First-principles data

Crystal  Symmetry  System  Theory  Remark  Result  lab value
an extra Ta atom in amorphous Ti47N33O20  -  relaxed from the largest voids, mean over sites  DFT-r2SCAN  this method missed its lab check; a learned potential made the glass; single hops understate the barrier to diffusion  barrier of the easiest single hop 1.43 eV; solution energy at the easiest hop's saddle (against bulk Ta) 2.22 eV  -
CuS2  Pnnm  -  DFT-r2SCAN  not checked against measurements  electron-phonon coupling constant λ 0.431; transport electron-phonon coupling constant λ_tr (along a) 0.503; transport electron-phonon coupling constant λ_tr (along b) 0.454; transport electron-phonon coupling constant λ_tr (along c) 0.506; logarithmic average phonon energy ω_log 17.3 meV  CuS2 (Pa-3): electron–phonon coupling constant = 0.47 (by McMillan's formula, from Tc and the Debye temperature)
nucleophilic cleavage of the Ge–O bond in Ge(OH)3-OH by aqueous F⁻  -  3 further explicit waters, etchant at 1 mol/L, associative path  DLPNO-CCSD(T)/CBS//B3LYP-D4 plus ωB97M-V/SMD solvation  this method missed its lab check  Gibbs energy barrier at 25 °C (largest rise from the reactants or any minimum reached first) 83.8 kJ/mol; log10 of the Eyring rate per bond in s⁻¹ (25 °C, 1 mol/L of etchant) -1.9  -
CH3C(CH3)C(CH3)CH3 on the (10-11) surface of ruthenium  -  -  detailed balance with unit sticking on r2SCAN+rVV10//rev-vdW-DF2  the same calculation in rev-vdW-DF2 missed its lab check on binding energies  log10 of the desorption rate constant in s⁻¹ (200 °C) -0.9; log10 of the desorption rate constant in s⁻¹ (300 °C) 2.5; log10 of the desorption rate constant in s⁻¹ (400 °C) 4.8  -
hydroxylated monoclinic HfO2 (-111) facet with 2.3 terminal OH and 2.3 μ-OH groups per nm²  -  C atom (in C3H9HfNO; bonded to 2 H, N and C) of the adsorbed product of the step (O)2Hf(NEtMe)2* + H2O → (O)2Hf(NEtMe)(OH)* + HNEtMe (earlier: Hf(NEtMe)4 binds at O-H and loses NEtMe as HNEtMe, then the grafted group loses NEtMe as HNEtMe to another O-H), coverage 0.76 per nm²  r2SCAN ΔSCF on r2SCAN+rVV10 geometries  its lab check passed, but had no case like this; the product may have lower forms  core-level C 1s binding energy (from the vacuum level of the adsorbate-free surface, calibrated to one measured line) 290.78 eV  -
LiGe  I41/a  -  DFT-r2SCAN  -  lattice constant a 9.736 Å; lattice constant c 5.764 Å  a = 9.764, c = 5.784 Å (293 K, diffraction)
AlMe3 adsorbed on chlorinated α-Al2O3(0001), with 5.1 terminal Cl and 5.1 bridging OH per nm²  -  coverage 0.73 per nm², intact  r2SCAN+rVV10  at best metastable, as a reacted form is lower in r2SCAN+rVV10  shortest bond from adsorbate Al to surface Cl 2.64 Å; largest change in Al-C bond length on adsorption 0.041 Å  -
Si(001)-(2×1):H  -  reaction GeH2(g) + H* → GeH3* (insertion in a surface bond) at a surface Si atom, 2.36 nm² cell  transition-state theory on HSE06-D3(BJ)//r2SCAN+rVV10  not checked against measurements  log10 of the rate constant of crossing the barrier in s⁻¹ (from the adsorbed state, 400 °C) 11.4; log10 of the rate constant of crossing the barrier in s⁻¹ (from the adsorbed state, 600 °C) 11.9; log10 of the rate constant of crossing the barrier in s⁻¹ (from the adsorbed state, 800 °C) 12.3; log10 of the rate constant of crossing the barrier in s⁻¹ (from the adsorbed state, 1000 °C) 12.5  -
EuGe2-type SrGe2  -  r2SCAN structure  LAK  -  mean Fermi velocity 5.62 ×10⁵ m/s  -
cubic GaAs  -  Ir_i, net spin 2 μB at charge +1 and 1 μB at charge 0, in a metastable form at charge +1  DFT-r2SCAN  the spin is unsure; such energies were too low in their lab check  vertical emission energy if radiative (electron capture at charge +1) 0.54 eV; vertical photoionization energy (hole release from charge +1) 0.42 eV  -
aq. HO2⁻ oxidation of SiH2(OH)-SiH2OH (Si-Si bond, Si cluster model)  -  3 further explicit waters, etchant at 1 mol/L, multistep oxidation  PBE0-D3(BJ)/SMD//B3LYP-D4  this method missed its lab check  Gibbs energy barrier at 25 °C (largest rise from the reactants or any minimum reached first) 34.3 kJ/mol; log10 of the Eyring rate per bond in s⁻¹ (25 °C, 1 mol/L of etchant) 6.8  -
amorphous InGaZnO4 generated with a cooling rate of 3 K/ps  -  O atom (bonded to 1 In, 1 Ga and 2 Zn at 1.94 to 2.14 Å), defect-free, quenched sample 8  LAK on r2SCAN geometries  such values missed their lab check; a learned potential made the glass  quadrupole coupling C_Q of ¹⁷O 2.17 MHz  -
reaction 3 Ir(Me-amd)(CO)2(g) + 5 SiH3N(CH3)2(g) → Ir3Si5(s) + 3 CH3CHNCH3(g) + 5 CH3NCH2(g) + 3 HCN(g) + 6 CO(g) + 23/2 H2(g)  -  Me-amd: N,N'-dimethylacetamidinate  optB88-vdW//rev-vdW-DF2  this method missed its lab check, putting depositions too far uphill  electronic reaction energy 11.28 eV; reaction free energy with each gas at 1 bar (200 °C) -3.63 eV; reaction free energy with each gas at 1 bar (300 °C) -6.25 eV; reaction free energy with each gas at 1 bar (400 °C) -8.89 eV  -
bare Cu(111) surface  -  Mo atom (in MoO2; bonded to 2 O, and to 3 Cu of the surface) of the adsorbed product of the step MoO2Cl* → MoO2* + Cl* (earlier: MoO2Cl2 dissociates at its bond to Cl), coverage 1.14 per nm²  RPBE ΔSCF on r2SCAN+rVV10 geometries  not checked against measurements; the product may have lower forms; about the mean of a spin-split line; less sure for a transition metal in a compound  core-level Mo 3d5/2 binding-energy shift (relative to Mo bonded to 2 O and 2 Cl in gaseous MoO2Cl2, after adding the adsorbate-free surface's work function) -6.05 eV  -
SiCl4 + AlH3 → SiHCl3 + AlH2Cl (gas-phase ligand exchange)  -  -  r2SCAN-D4//ωB97X-D3(BJ)  not checked against measurements  reaction enthalpy at 298 K -78.1 kJ/mol  -
4H-SiC (P63mc) with a substitutional As concentration of 1.3×10²¹/cm³ (2.78% of C lattice sites)  -  periodic array of neutral dopants, site beside 4 Si (hexagonal), at the undoped r2SCAN lattice, site symmetry 3m, no spin-orbit coupling  HSE06 on r2SCAN geometries  not checked against measurements; another form is close in energy, and other methods may prefer it  shift on doping of the lowest level into which the conduction band edge splits -0.185 eV; spectral weight of the lowest level into which the conduction band edge splits 88 %; shift on doping of the second-lowest level into which the conduction band edge splits -0.016 eV; spectral weight of the second-lowest level into which the conduction band edge splits 9 %  -
TiAl3  I4/mmm  Fe migration by the vacancy mechanism, on Al's site, paired with a vacancy of Al  DFT-r2SCAN  -  Bader charge of Fe (in the lowest state) -0.60 e; magnetic moment of Fe (in the lowest state) 2.91 μB; relaxation volume (in the lowest state) -3.8 Å³; shortest Fe-Ti distance (in the lowest state) 2.67 Å; shortest Fe-Al distance (in the lowest state) 2.79 Å  -
AlSb  F-43m  As_Sb, neutral, 1e20 defects/cm³  HSE06 (partly with r2SCAN force constants) + T-matrix and Boltzmann transport  the same calculation in r2SCAN missed its lab check  mean phonon-defect scattering rate from the mass change alone (0.5 THz) 0.0091 ns⁻¹; mean phonon-defect scattering rate from the mass change alone (1 THz) 0.16 ns⁻¹; mean phonon-defect scattering rate from the mass change alone (1.5 THz) 1.2 ns⁻¹; mean phonon-defect scattering rate from the mass change alone (2 THz) 6.4 ns⁻¹; mean phonon-defect scattering rate from the mass change alone (3 THz) 30 ns⁻¹  -
amorphous Si3N4 with 4.3 NH2 and 4.3 NH per nm²  -  reaction Mo(CO)6 → Mo(CO)5* + CO at a full inhibitor layer of pivalic acid (bound by tBuCOOH + NH2* → C5H9O2* + NH3; 3.4 per nm²), 1.16 nm² cell, gas at 10 Pa  transition-state theory on optB88-vdW//r2SCAN+rVV10  not checked against measurements; from a constrained structure, not a true saddle; its edge-sharing tetrahedra may be unusually reactive; one patch of a glass that a learned potential made; the final products' energy is unknown; the slab has a lower form; with estimated vibrations  log10 of the net rate per site in s⁻¹, ignoring competing reactions (150 °C) -67.0; log10 of the net rate per site in s⁻¹, ignoring competing reactions (250 °C) -54.3; log10 of the net rate per site in s⁻¹, ignoring competing reactions (350 °C) -45.6  -
the gas-phase reaction Ge(OH)3 → Ge(OH)2 + OH  -  -  ωB97M-V//PBE0-D3(BJ)  not checked against measurements  bond dissociation enthalpy at 298 K 195.0 kJ/mol; Gibbs energy of reaction at 298 K and 1 bar 157 kJ/mol; Gibbs energy of reaction at 500 K and 1 bar 131 kJ/mol; Gibbs energy of reaction at 700 K and 1 bar 105 kJ/mol  -
2×1-reconstructed clean Si(001)  -  reaction SiHCl3(g) → SiCl3* + H* (dissociative adsorption) at neighbouring atoms of two dimers in one row (bare Ge and bare Ge), 2.36 nm² cell  transition-state theory on r2SCAN+rVV10  this method missed its lab check on barriers; a state with two lone dangling bonds may have a lower, spin-polarized form  log10 of the rate of crossing the barrier in s⁻¹ (from the gas at 1 Torr, per free site, 400 °C) 0.7; log10 of the rate of crossing the barrier in s⁻¹ (from the gas at 1 Torr, per free site, 600 °C) 0.9; log10 of the rate of crossing the barrier in s⁻¹ (from the gas at 1 Torr, per free site, 800 °C) 1.0; log10 of the rate of crossing the barrier in s⁻¹ (from the gas at 1 Torr, per free site, 1000 °C) 1.2; log10 of the rate constant of crossing the barrier in s⁻¹ (from the adsorbed state, 400 °C) 8.9; log10 of the rate constant of crossing the barrier in s⁻¹ (from the adsorbed state, 600 °C) 9.5  -
Langmuir–Hinshelwood step H2O* + Cl* → HCl* + OH* on the Al-terminated (110) face of γ-TiAl  -  -  harmonic transition-state theory on rev-vdW-DF2  this method missed its lab check on barriers; a lower minimum lies just before the saddle  log10 of the forward rate constant in s⁻¹ (200 °C, per site at unit coverages) 7.4; log10 of the forward rate constant in s⁻¹ (300 °C, per site at unit coverages) 8.1; log10 of the forward rate constant in s⁻¹ (400 °C, per site at unit coverages) 8.5  -
bond-breaking step that turns adsorbed AlH(CH3)Cl into adsorbed AlH(CH3) plus chlorine adatom on Al/Sc-terminated Al3Sc(111)  -  -  RPBE//rev-vdW-DF2  -  activation barrier from the adsorbed reactant 0.07 eV; energy of the transition state relative to the gas-phase reactant -0.95 eV  -
freestanding (110)-oriented rutile GeO2 (P42/mnm) film 3 cation layers thick  -  bare  r2SCAN+rVV10  not checked against measurements  mean bond length in cation layer 1 (counted from the surface, mean of both faces) 1.871 Å; mean bond length in cation layer 2 (counted from the surface, mean of both faces) 1.887 Å  -
MgY2Ge2  P4/mbm  r2SCAN structure  HSE06 + Boltzmann transport with a constant mean free path  the same calculation in r2SCAN missed its lab check  ordinary weak-field Hall coefficient at 295 K (negative if electron-like) (field along a) -3.24 ×10⁻¹⁰ m³/C; ordinary weak-field Hall coefficient at 295 K (negative if electron-like) (field along c) 18.5 ×10⁻¹⁰ m³/C; ordinary weak-field Hall coefficient at 295 K (negative if electron-like) (averaged over directions) 4.01 ×10⁻¹⁰ m³/C  -
CHCCHCHC* → CCHCHC* + CH* on Co(0001)  -  -  harmonic transition-state theory on optB88-vdW//rev-vdW-DF2  the same calculation in rev-vdW-DF2 missed its lab check on barriers  log10 of the forward rate constant in s⁻¹ (200 °C) 0.9; log10 of the forward rate constant in s⁻¹ (300 °C) 3.0; log10 of the forward rate constant in s⁻¹ (400 °C) 4.5; log10 of the backward rate constant in s⁻¹ (300 °C, per site at unit coverages) 6.4  -
single Pt adatom on a pseudomorphic Pt monolayer on W(110)  -  -  transition-state theory on RPBE with r2SCAN+rVV10's prefactor  not checked against measurements; the added element's arrangement is assumed  rate per path of hopping in the easiest direction (25 °C) 2.2e+06 s⁻¹; rate per path of hopping in the easiest direction (100 °C) 3.1e+07 s⁻¹; rate per path of hopping in the easiest direction (250 °C) 6.2e+08 s⁻¹; rate per path of hopping in the easiest direction (400 °C) 3.3e+09 s⁻¹  -
gas-phase reaction B(OMe)3 → BH(OMe)2 + HCHO  -  -  ωB97M-V//PBE0-D3(BJ)  not checked against measurements  activation enthalpy at 298 K (one step) 310.0 kJ/mol; Gibbs energy of activation at 298 K and 1 bar (one step) 309 kJ/mol; Gibbs energy of activation at 500 K and 1 bar (one step) 308 kJ/mol; Gibbs energy of activation at 700 K and 1 bar (one step) 306 kJ/mol  -
Ga2O3 with an amorphous structure  -  reaction Ga-O + H2O → Ga-OH + H-O of one molecule with one Ga-O bond, at one 1.79 Å bond picked for a low product, with the attacked Ga bonded to 4 O, and the leaving O to 2 Ga at an angle of 103° to the bond  r2SCAN+rVV10  a learned potential made the glass; other bonds change too; the attacked bond doesn't fully break  zero-point correction to the transition-state energy (relative to the free gas and the empty glass) -0.02 eV; zero-point correction to the reaction energy (from the free gas and the empty glass) 0.11 eV  -
Ga adatom on free-standing graphene with a divacancy having 4 edge C atoms substituted by O  -  at the transition state for passing through  r2SCAN+rVV10  -  distance from the sheet's mid-plane 0.13 Å; Bader charge of Ga 1.18 e; Hirshfeld moment of Ga 0.52 μB; net spin moment 1 μB; shortest Ga-O distance 1.91 Å; shortest Ga-C distance 1.95 Å  -
the reaction MoOBr2* → MoBr2* + O* on Mo(321)  -  -  harmonic transition-state theory on r2SCAN+rVV10//rev-vdW-DF2  the same calculation in rev-vdW-DF2 missed its lab check on barriers; further bonds break past the saddle  log10 of the backward rate constant in s⁻¹ (300 °C, per site at unit coverages) 5.7  -
gaseous SiMe3(acac)  -  name: (acetylacetonato)trimethylsilane  ωB97M-V without VV10//ωB97X-D3(BJ)  not checked against measurements  mean static electronic polarizability 19.9 Å³  -